- MgRuIn (Pmmm): SCAN average volume per atom 20.0 Å³ per atom
- HgZn4Se3Te2 (R3m): HISS average volume per atom 26.1 Å³ per atom
- La4Al2O (I4/mmm): HSE03 average volume per atom 28.8 Å³ per atom
- Cs2Zn2AsSb (P-6m2): LDA average volume per atom 31.2 Å³ per atom
- Mn2B2Si (Cmmm), biaxially strained by -1.6% in the (001) plane: HSE06 average volume per atom 8.0 Å³ per atom
- Sn2F3Br (Cmcm): r²SCAN+rVV10 average volume per atom 20.6 Å³ per atom
- PbCd2ZnSe4 (Pm), biaxially strained by -2.4% in the (001) plane: HSE06 average volume per atom 28.1 Å³ per atom
- SrCu2Ga (C2/m): r2SCAN average volume per atom 20.7 Å³ per atom [expt.: SrCu2Ga (R-3m): volume 20.96 Å³/atom (diffraction)]
- InAl (C2/m): PBEsol average volume per atom 21.2 Å³ per atom
- Nb4SiCN2 (Pmm2): r2SCAN average volume per atom 12.6 Å³ per atom
- MgNaAgSnS4 (I-4), +0.8% uniaxial strain along [001]: PBEsol average volume per atom 24.5 Å³ per atom
- NbVO5 (P4/nmm), at 3 GPa: CHGNet 0.3.0 (machine-learned potential) average volume per atom 13.7 Å³ per atom
- Cs2TaSI5 (I4mm): PBEsol average volume per atom 39.8 Å³ per atom
- SiBr4 (I-42m): r²SCAN+D3(BJ) average volume per atom 33.9 Å³ per atom [expt.: SiBr4 (P21/c): volume 33.91 Å³/atom (147 K, diffraction)]
- ScInW2O8 (P-3m1), at 6 gigapascals: MACE-MPA-0 (machine-learned potential) average volume per atom 16.8 Å³ per atom
- ZnAl2S4 (zinc thioaluminate) (R-3m): rVV10 average volume per atom 20.6 Å³ per atom [expt.: ZnAl2S4 (Fd-3m): volume 17.88 Å³/atom (diffraction)]
- TiGeO4 (I-4m2), +1.2% biaxial strain in the (001) plane: PET-OMAD-S+D3(BJ) (machine-learned potential) average volume per atom 11.0 Å³ per atom
- TiCu2Ga (Fm-3m): TM average volume per atom 13.1 Å³ per atom
- Zr3S4Te2 (P-3m1): r²SCAN+rVV10 average volume per atom 25.5 Å³ per atom
- Hg4Se3Te (R3m): HSE06 average volume per atom 30.9 Å³ per atom
- ZnSeF (C2), +1.6% biaxial strain in the (001) plane: r2SCAN average volume per atom 21.5 Å³ per atom
- SrNbNO2 (P4mm): LDA average volume per atom 13.2 Å³ per atom
- CaEuPdPtGe6 (Amm2): PBEsol average volume per atom 19.6 Å³ per atom
- Ga5P2Sb3 (R3m): HSE06 average volume per atom 25.4 Å³ per atom